First-principles data

With DFT (PBEsol), we obtain for ScCdIn2 in P4/mmm a density of states within about 0.2 eV of the Fermi level of 0.354 states/eV per atom and a mean Fermi velocity of 7.476 10⁵ m/s.
With MS-B86bl, we obtain for SiC in P4̄m2 a density of states within about 0.2 eV of the Fermi level of 0.229 states/eV per atom.
Calculations on CaIn₄As₂ in C2/m with DFT (PBEsol) yield a formation energy of -0.3 eV/atom.
With LAK, we obtain for Fe₃Co₄Sn in P4/mmm a formation energy of -0.1 eV/atom.
With HSE06+D3(BJ), we obtain for 6R-TaSe2 in R3m (+1% uniaxial strain along [11-20]) a volume of 20 Å³/atom. In experiments on unstrained TaSe2 (P63/mmc), the volume is 21.75 Å³/atom (diffraction).
With DFT (PBEsol), we obtain for AgSnSb in P3m1 a density of states within about 0.2 eV of the Fermi level of 0.451 states/eV per atom and a mean Fermi velocity of 9.732 10⁵ m/s.
With WC, we obtain for CoCu in C2 a volume of 11 Å³/atom.
With DFT (PBEsol), we obtain for purple plague (AuAl2) in Fm-3m a lowest optical phonon at the zone centre (negative if imaginary) of 229.1 cm⁻¹.
Calculations on CuIrI6 in C2/m with r2SCAN+D3(BJ) (remark: doubtful: it includes the strain energy of another functional's geometry) yield a formation energy of -0.4 eV/atom.
With PET-OMat-S (machine-learned potential), we obtain for AgMnAuAsTe4 in I-4 an elastic constant C44 of 5.63 GPa, a Poisson's ratio (Hill average) of 0.418, a longitudinal speed of sound in a polycrystal of 2.844 km/s, a transverse speed of sound in a polycrystal of 1.067 km/s and an elastic Debye temperature of 113.7 K.
Calculations on SrCl₂ in P3̄m1 with vdW-DF3-opt1 yield a formation energy of -2.7 eV/atom. As measured, SrCl2 (Fm-3m) has a formation enthalpy of -828.4 kJ/mol (298 K).
Calculations on Sc6CrIr5 in Immm (at 1.5 GPa) with DFT (r2SCAN) yield a magnetic moment of 0.3 μB/atom.
With LAK, we obtain for Zr₃CN₂ in P6̄m2 (remark: doubtful: it includes the strain energy of another functional's geometry) a formation energy of -1.4 eV/atom.
With r2SCAN+D3(BJ), we obtain for Hf₃Se₅Te in R3 a formation energy of -1.5 eV/atom.
With DFT (r2SCAN), we obtain for ordered Cd₀.₅Hg₀.₂₅Zn₀.₂₅S in Pm (ε_biax = -1.5% in the (001) plane) a lattice constant a of 6.577 Å, a lattice constant b of 4.002 Å, a lattice constant c of 7.202 Å, a density of 5.423 g/cm³, a mean distance to the nearest neighbour of 2.434 Å and a shortest distance from Hg to its first shell of neighbours of 2.525 Å.
With DFT (LDA), we obtain for Ga2TeSe in P-3m1 (at 2 GPa) (remark: doubtful: the gap is so narrow that the bands may be crossed or inverted) a calculated band gap of 0.1 eV. Measurements on GaTe0.5Se0.5 (alloy, monoclinic, C2/m) find a band gap of 1.8 eV (nanostructure, photoluminescence).
Calculations on HfAlNbN₃ in P3̄m1 (P3̄m1 site ordering, fraction of unlike pairs = 33%) with HSE12s (remark: doubtful: it includes the strain energy of another functional's geometry) yield an energy relative to the P3m1 order of 25.42 meV/atom.
With hybrid DFT (HSE06), we obtain for CuIn₄MnSe₈ in R3m a magnetic moment of 0.3 μB/atom.
Calculations on Ni (uniaxial strain ε = +1.5% along [111]) with TPSS yield a magnetic moment of 0.7 μB/atom. Measurements on unstrained Ni (fcc, Fm-3m) find a saturation moment per atom of 0.61 μB.
With MACE-MPA-0 (machine-learned potential), we obtain for AuHg2GaTe4 in I-4 a bulk modulus of 38 GPa.
With PET-MAD-S 1.6 (machine-learned potential), we obtain for Y4SnN5 in I4/m a bulk modulus of 142 GPa.
Calculations on TaCu₃Al₂ in P6₃/mmc with DFT (PBEsol) yield a density of states within about 0.4 eV of the Fermi level of 0.350 states/eV per atom.
Calculations on Cu₂ZnGeSTe₃ in Amm2 (at p = 1.5 GPa) with DFT (PBEsol) yield a volume of 24 Å³/atom.
With DFT (PBEsol), we obtain for Cr₂Co₃Ir₃ in Fmmm (uniaxial strain ε = +1.5% along [100]) (remark: doubtful) a longest distance from Cr to its first shell of neighbours of 2.581 Å and a mean transverse strain of -0.370 %.
Calculations on Mn₄GaSn in Cmmm with DFT (r2SCAN) yield a calculated band gap of 0.0 eV.
With DFT (PBEsol), we obtain for Sr₂Nb₂O₇ in Cmc2₁ (uniaxial strain ε = -1.6% along [001]) an energy relative to the unstrained cell of 1.938 meV/atom and a uniaxial stress, positive in tension of -2.682 GPa.
Calculations on B₂In₃N₄P in I4̄m2 with DFT (PBEsol) yield a volume of 12 Å³/atom.
Calculations on Zr3TiC2Ga2 in P3m1 (on the lattice of Zr3TiC2Sn2) with PET-MAD-S 1.6 (machine-learned potential) yield an elastic constant C44 of 65.74 GPa, a Poisson's ratio (Hill average) of 0.162, a longitudinal speed of sound in a polycrystal of 5.766 km/s, a transverse speed of sound in a polycrystal of 3.661 km/s and an elastic Debye temperature of 463.1 K.
With MACE-MPA-0 (machine-learned potential), we obtain for Na₂ScFeO₄ in P2/m a lowest optical phonon at the zone centre (negative if imaginary) of 140.3 cm⁻¹.
With MACE-MPA-0 (machine-learned potential), we obtain for CsBaP in P4/nmm a formation energy of -0.7 eV/atom.
Calculations on TaRuGe in P6̄m2 with hybrid DFT (HSE06) yield a calculated band gap of 0.0 eV.
With BLYP, we obtain for TaAg in P4/nmm a density of states within about 0.2 eV of the Fermi level of 0.769 states/eV per atom and a mean Fermi velocity of 4.342 10⁵ m/s.